DFT results

HSE predicts that RbLiSnO2 [C2/m] has a theoretical min. direct gap of 3.31 eV.
r²SCAN gives CaAgVO4 [Cmcm] a formation enthalpy of -2.4 eV/atom.
GGA-PBEsol gives TiHg [P4/nmm] a net magnetic moment μ of 0.0 Bohr magnetons per atom.
r²SCAN gives K3CuW2O8 [P-1] a formation enthalpy of -2.1 eV/atom.
HSE gives alpha-MgSO4 a theoretical band gap Eg of 7.8 eV.
r²SCAN predicts that NaAuTe [Pmma] has a static dielectric constant of 12.
r2SCAN+rVV10 predicts that Li2Ge3ON4 [Pca21] has a volume per atom of 11 Å^3/atom.
r²SCAN gives KPd2O3 [R-3m] a static dielectric constant of 8.
r2SCAN+rVV10 predicts that ZnSb2 [P212121] has a volume per atom of 27 Å^3/atom.
r2SCAN+rVV10 predicts that CsHg2ScCl6 [I-4m2] has a volume per atom of 37 Å^3/atom.
r²SCAN predicts that Li4FeSb2 [Pma2] has an electron density-of-states effective mass of 3.04 m_e, a lightest principal electron mass of 1.58 m_e, a heaviest principal electron mass of 3.11 m_e, an energy separation to the next conduction band at the CBM of 0.15 eV, a valence-band DOS effective mass of 0.95 m_e and an effective hole mass mh* along the direction of smallest mass of 0.36 m_e.
r²SCAN gives Sn7P4Br4 [C2/m] a net magnetic moment μ of 0.0 Bohr magnetons per atom.
r2SCAN+rVV10 gives hexagonal CsCdBr3 a theoretical band gap Eg of 3.5 eV. Experimentally, it has an optical gap of 4.1 eV (experimental value quoted from earlier work).
r2SCAN+D4 gives NbOBr2 [P-1] a theoretical density of 4.79 g/cc and an energy relative to competing phases of -43 meV/atom.
HSE06 (with r2SCAN's spin-orbit coupling added) gives Sr2Sb2O2Se3 [C2/c] (gap: HSE06, wavelength: 589, thickness: 500) a theoretical SOC-corrected band gap of 1.59 eV and a theoretical direct–fundamental bandgap difference ΔEg with spin-orbit coupling (SOC) of 0.06 eV. When Sr2Sb2O2Se3 (P21/c) is measured, the optical gap is 1.72 eV (at an unstated temperature, by diffuse reflectance, on a powder).
HSE predicts that 3R beta-In2Se3 has a theoretical min. direct gap of 0.88 eV. In the lab, In2Se3 (R-3m) shows a smallest direct gap of 1.16 eV (β, in the basal plane, 300 K, E perpendicular to c, absorption).
r²SCAN predicts that BeF6 [I4/mmm] has a theoretical min. direct gap of 2.09 eV.
r²SCAN gives AuSb9 [R3m] a net magnetic moment μ of 0.0 Bohr magnetons per atom.
GGA-PBE predicts that RhBe4Ge [F-43m] has a theoretical density of 5.87 g/cc, an energy relative to competing phases of 89 meV/atom, a cohesive energy per atom of 4.31 eV/atom and a density of states at the Fermi energy of 0.19 per eV per atom.
r²SCAN gives Ni3PS4 [I-42m] (ISPIN = 1) a theoretical band gap Eg of 0.0 eV.
r²SCAN predicts that α′-Ga2S3 [Cc] (remark: without LO-TO splitting) has a maximum zone-center phonon frequency (no LO-TO splitting) of 405 1/cm. In the lab, it shows a highest zone-centre phonon of 407 cm⁻¹ (powder, Raman scattering).
r2SCAN, at 300 K with vibrations gives Fe5Co4Si3 [P3m1] a r2SCAN volume at room temperature including vibrational effects of 10.92 Å^3/atom.
r²SCAN gives Rb2Au2Cd [C2/c] a net magnetic moment μ of 0.0 Bohr magnetons per atom.
r2SCAN+D4 gives VSb2 [I4/mcm] a largest local moment of 2.06 μ_B, a saturation magnetisation μ_0M_s of 0.00 T, a modulus of the electron spin polarization P(EF) of 0.0 % and an energy advantage of parallel spin alignment over the best alternative arrangement of -40 meV per magnetic atom.